Compound & Space group & System & Theory & Result & measured \\
\hline
Sn3IrF3 & R-3c & - & r²SCAN+rVV10 & volume per atom 18.8 A^3/atom & - \\
NiPb$_2$ & P4$_2$/mnm & - & r2SCAN & theoretical band-gap energy 0.00 eV & - \\
MgSb & Pbca & temperature: 300, bands: hse06, carriers: electrons, doping: 19 & AMSET without the carriers' screening of phonons (r²SCAN's bands fitted to HSE06's, with spin-orbit coupling) & S (AMSET, n$_e$ = 10¹⁹ cm⁻³, T = 300 K) -310 μV/K; AMSET-calculated power factor (PF) at 300 K, maximised over electron concentration 25.8 μW/(cm K²); (S²σ)_max along the best-performing axis (n-type, T = 300 K, AMSET) 33.3 μW/(cm K²); n-type power factor anisotropy at 300 K (AMSET, best-axis peak over worst-axis value at the same doping) 2.2; zT_max (n-type, 300 K, assumed κ$_{lat}$) 0.56 & - \\
Ni$_4$MoO$_5$ & I4/m & - & r²SCAN+U & bulk modulus B 198 GPa & - \\
Ba$_2$Y$_2$O$_5$ & C2/m & - & DD-r²SCANH with spin-orbit coupling & theoretical band-gap energy 5.39 eV & - \\
SrVF5 & P21/c & - & r²SCAN+U & volume per atom 13.4 A^3/atom & volume 13.46 Å³/atom (diffraction) \\
BiScTeO$_6$ & P2$_1$2$_1$2$_1$ & - & PBEsol & theoretical band-gap energy 2.68 eV & - \\
Re$_2$C & P6$_3$/mmc & - & r²SCAN+rVV10, with independent particles & film extinction coefficient at 365 nm 2.41; film RI at 365 nm 2.66 & - \\
Li$_2$HgGeTe$_4$ & I$\bar{4}$2m & temperature: 600, bands: hse06, carriers: electrons, doping: 19 & perturbation theory (r²SCAN) & electronic relative permittivity ε$_{el}$ provided to AMSET 8.5 & - \\
Cd$_2$NiO$_4$ & C2/m & temperature: 600, bands: hse06, carriers: holes, doping: 19 & perturbation theory (r²SCAN+U) & electronic relative permittivity ε$_{el}$ provided to AMSET 8.2 & - \\
Rb2 S1 Se1 Te1 & No. 9 & - & r²SCAN+rVV10 & E$_f$ -0.99 eV atom⁻¹ & - \\
Be$_4$SiAs$_2$Se$_3$ & I$\bar{4}$m2 & - & HSE06 & HSE06 conduction-band complexity factor 2; m$_e$* (HSE06, lightest direction) 0.23 m0; HSE06 conduction-band effective mass in the heavy-mass direction 7.14 m0; smallest HSE06-calculated vertical energy difference between the electron band and the next band near the CB edge 0.36 eV; assured electron Fermi-surface complexity factor N$_v$*K* at the HSE06 level 2; assured electron density-of-states effective mass (HSE06) 0.54 m0 & - \\